Crystal & Space group & measured & Theory & Atomic volume [A^3/atom] \\
\hline
HgSn3SbAs & P21/m & - & MACE-MPA-0 (machine-learned potential) & 27.9 \\
Zr2NbIn & P4/mmm & - & PET-OMAD-S (machine-learned potential) & 20.6 \\
ZrPdSn & P63/mmc & ZrPdSn (F-43m): volume 21.05 Å³/atom (diffraction) & SevenNet-0 (machine-learned potential) & 19.3 \\
MgVGe & P4/nmm & - & MACE-MPA-0 (machine-learned potential) & 16.8 \\
Mg2Au3Ag2Hg2 & Cm & - & r2SCAN meta-GGA & 18.3 \\
WRhAl2 & Cmmm & - & HSE06 hybrid DFT & 14.2 \\
Sr2Pb2S2TeSe & Pm & - & HSE06 hybrid DFT & 30.2 \\
La2WMoC3 & Cm & - & DFT (PBEsol) & 16.0 \\
Rb2CaZn2S4 & C2/m & - & DFT-LDA & 23.3 \\
La2Ni2Pd4B & I4/mmm & - & MACE-MPA-0 (machine-learned potential) & 16.9 \\
Sr2Zn2BiAsF2 & Imma & - & SevenNet-0 (machine-learned potential) & 22.0 \\
Zr4Mo3WSi4 & C2/m & - & r2SCAN meta-GGA & 17.2 \\
Ir12CoRu2 & I4/m & - & PET-OMat-S (machine-learned potential) & 14.2 \\
FePd4 & I4/m & - & MACE-MPA-0 (machine-learned potential) & 14.9 \\
MgCrAlO4 spinel & Imma & - & HSE06 hybrid DFT & 9.8 \\
Tl2PdClBr3 & Amm2 & - & HSE06 hybrid DFT & 35.2 \\
BiSbO4 & I41/a & BiSbO4 (C2/c): volume 12.86 Å³/atom (293 K, diffraction) & MACE-MPA-0+D3(BJ) (machine-learned potential) & 13.7 \\
LaAgMo2O8 & I-4 & - & DFT (PBEsol) & 13.6 \\
PdNi2B & Cmcm & - & r2SCAN meta-GGA & 10.3 \\
CuGaAl & P4/nmm & - & r2SCAN+D3(BJ) & 15.4 \\
Pd2SeTeS2 & P1 & - & rVV10 & 22.6 \\
MgCu2SiS2TeSe & Cm & - & MACE-MPA-0 (machine-learned potential) & 22.0 \\
SnGeSSe3 & P21/m & - & r2SCAN+D3(BJ) & 23.9 \\
MgPtCuIn & F-43m & - & DFT (PBEsol) & 16.0 \\